First-principles data

* strontium hafnate [R3m, No. 160]: GW (G0W0 from PBE) calculated E<sub>g</sub> (direct) 5.852 eV [measured: SrHfO3 (Pnma): band gap = 6.1 eV (film, spectroscopic ellipsometry)]
* In4TeSeS2, sheet, -1% uniaxial strain in its plane, at right angles to a shortest lattice vector: HSE06@PBE calculated E<sub>g</sub> (direct) 2.156 eV